| formula | space group | system | method | remark | calculated electronic band gap [eV] | experiment |
|---|---|---|---|---|---|---|
| Mg2ZnCd3Se4Te2 | Cm | - | evGW@r2SCAN | - | 2.14 | - |
| Al3NP2 | C222 | - | B3PW91 | - | 1.26 | - |
| Ba2Sr2AsSbBr2 | P2/m | - | r2SCAN | - | 1.22 | - |
| CaAg2AlS4 | I-42m | - | v2-sregTM | - | 0.00 | - |
| TiFeNiAl | F-43m | under biaxial strain of +4.5% in the (001) plane, other dimensions fixed | PBEsol | - | 0.00 | - |
| InBNP | R3m | at 10 GPa | WC | doubtful: the gap is so narrow that the bands may be crossed or inverted | 0.12 | - |
| TlO3Cl | R3m | - | HSE06 | - | 5.66 | - |
| thallium indium disulfide (TlInS2) | R3m | - | HSE06 | - | 1.43 | TlInS2 (C2/c): band gap = 2.2 eV (indirect) |
| Nb2TaMo | C2/m | - | SG4 | - | 0.00 | - |
| La3Zn2Al | P4/mmm | - | HSE06 | - | 0.00 | - |
| titanium dioxide-II | - | [010] axis strained uniaxially by +1.2% | HSE06 | - | 4.17 | TiO2 (Pbcn): band gap = 3.18 eV (powder, nanostructure, valence-loss EELS and UV-VIS diffuse reflectance) |
| mercury(II) cyanamide (HgCN2) | P2_1/c | (010)-plane biaxial strain: -1.5% | OFR2 | - | 1.80 | - |
| Ba3In2O6 | I4/mmm | +4.5% shear deformation between [110] and [001] | HSE12 | - | 2.54 | unstrained Ba3In2O6 (tetragonal, I4/mmm): band gap = 2.8 eV (powder) |
| Er2SbO2 | I4/mmm | fixed La2SbO2 cell | HSE06 | - | 0.00 | - |
| ScAl4P5 | I-4 | fixed ScAl4As5 cell | HSE06 | - | 2.57 | - |
| CuAg2C3N3S3 | Cm | under biaxial strain of +3.6% in the (001) plane, other dimensions fixed | LDA | - | 1.75 | - |
| SnP | Cm | - | HSE06 | doubtful | 0.24 | - |
| ScAgO2 | P6_3/mmc | (0001)-plane biaxial strain: +1% | GW (G₀W₀@PBE) | - | 3.63 | unstrained ScAgO2 (R-3m): optical gap = 3.8 eV (powder, diffuse reflectance) |
| Au3SbSeTe3 | R3m | - | HSE06 | - | 0.00 | - |
| CoI3 | R-3 | - | GLLB-SC | - | 1.12 | - |
| CoZnSi | P2_1/m | - | r2SCAN | - | 0.00 | - |
| Cs3Cd2Cl7 | I4/mmm | - | HSE06 | - | 3.82 | Cs3Cd2Cl7 (Ruddlesden-Popper n=2, I4/mmm): optical gap = 4.7 eV (nanostructure, diffuse reflectance UV-vis) |
| Zr2Ir3Cd2 | R-3m | [1-100] axis strained uniaxially by -1.2% | r2SCAN | - | 0.00 | - |
| CsTl2I3 | P-3m1 | fixed CsK2I3 cell | TM | - | 2.59 | - |
| SnGe6Si | P3m1 | at a pressure of 1.5 GPa | PBEsol0 | - | 0.00 | - |
| Al3PAs2 | I-4m2 | - | HSE06 | - | 2.14 | - |
| Cd4HgS4Te | Imm2 | (001)-plane biaxial strain: +1% | TASK | - | 1.44 | - |
| TiVCN | P4mm | - | LDA | - | 0.00 | - |
| GaAlBP3 | P3m1 | - | rSCAN | - | 1.24 | - |
| chalcopyrite copper gallium diselenide | - | (110)-plane biaxial strain: +1.5% | r2SCAN | - | 0.49 | unstrained CuGaSe2 (I-42d): band gap = 1.6 eV |
| ScZnGaAl | Pmmm | - | r2SCAN | - | 0.00 | - |
| magnesium gallate (MgGa2O4) | Cmcm | - | PBE0-1/3 | - | 6.42 | - |